TiMoN2 [P-6, no. 174]
functional: PET-OMAD-S (machine-learned potential)
volume: 10.3 A^3/atom

TaTi3 [I4/mmm, no. 139]
functional: r2SCAN meta-GGA
volume: 17.5 A^3/atom

RbKCd2As2 [P-3m1, no. 164]
functional: r2SCAN meta-GGA
volume: 31.0 A^3/atom

ScTiRh [P-62m]
functional: DFT-LDA
volume: 17.0 A^3/atom

GaAlB2Sb4 [Pmm2, no. 25], biaxial ε∥ = +1%, (001) plane
functional: HSE06 hybrid DFT
volume: 23.5 A^3/atom

Sr3SbBr3 [Pm-3m, no. 221]
functional: PET-OMAD-S+D3(BJ) (machine-learned potential)
volume: 35.1 A^3/atom

MgPd3Cu2 [P-3m1]
functional: HSE06 hybrid DFT
volume: 14.1 A^3/atom

MgSiAsP [I212121]
functional: DFT (PBEsol)
volume: 21.9 A^3/atom

γ-Ge3N4, [001] axis strained uniaxially by -1%
functional: DFT (PBEsol)
volume: 9.9 A^3/atom

GaAlN2 [P4/mmm], -1.5% uniaxial strain along [100]
functional: DFT (PBEsol)
volume: 8.8 A^3/atom

KSrBiBr6 [P312]
functional: CAM-B3LYP
volume: 40.9 A^3/atom

TaNb3Mo4 [Pmmm, no. 47], [010] axis strained uniaxially by -0.8%
functional: HSE06 hybrid DFT
volume: 16.4 A^3/atom

Ag3NbS2Se2 [Cmm2, no. 35]
functional: PET-OMat-S (machine-learned potential)
volume: 29.1 A^3/atom

Pd3Cu5 [Cmmm, no. 65], [001] axis strained uniaxially by +2.4%
functional: MEAM (force field)
volume: 12.4 A^3/atom

Mo2CuAl5 [P4/mmm, no. 123]
functional: r2SCAN meta-GGA
volume: 14.5 A^3/atom

CoBr3 [C2/m, no. 12]
functional: r²SCAN+rVV10
volume: 24.1 A^3/atom

FeGe2 [I4/mcm, no. 140], [001] axis strained uniaxially by -0.8%
functional: r2SCAN meta-GGA
volume: 14.3 A^3/atom

CoGaGe [F-43m, no. 216]
functional: DFT-LDA
volume: 14.1 A^3/atom

antiperovskite Sc3InN [Pm-3m], -1.2% uniaxial strain along [110]
functional: HSE06 hybrid DFT
volume: 17.5 A^3/atom
measured: unstrained Sc3InN (Pm-3m): volume 17.60 Å³/atom (diffraction)

Na3In3SeS5 [P31m, no. 157]
functional: r2SCAN meta-GGA
volume: 21.7 A^3/atom

LaBiAl2O6 [Imm2, no. 44], [100] axis strained uniaxially by -1.5%
functional: SevenNet-0 (machine-learned potential)
volume: 11.2 A^3/atom

Zn5S3Se2 [Cm]
functional: DFT (PBEsol)
volume: 20.4 A^3/atom

ZnAgGaSe2S [P1]
functional: DFT (PBEsol)
volume: 22.5 A^3/atom

TiWCrC3 [P3m1, no. 156]
functional: N12
volume: 9.3 A^3/atom

In3Ga2P2As3 [R3m, no. 160]
functional: PBEsol0
volume: 24.4 A^3/atom

LaTi2Si4 [I4/mmm, no. 139]
functional: SOGGA
volume: 16.5 A^3/atom

B4P2AsSb [Pmm2, no. 25], under 5 GPa
functional: DFT (PBEsol)
volume: 13.1 A^3/atom

Rb2PdOSe [Imm2]
functional: BLYP
volume: 26.7 A^3/atom

Zr2N [Pnnm, no. 58]
functional: HSE06 hybrid DFT
volume: 15.9 A^3/atom

α-AgAlO2, under 6 GPa
functional: r2SCAN meta-GGA
volume: 10.6 A^3/atom
measured: AgAlO2 (P63/mmc) at ambient pressure: volume 11.09 Å³/atom (diffraction)

Cs2NaHgF6 [Fm-3m, no. 225], under 4 GPa
functional: HSE06 hybrid DFT
volume: 17.0 A^3/atom

NaLiSe [P4/nmm, no. 129]
functional: r2SCAN meta-GGA
volume: 19.9 A^3/atom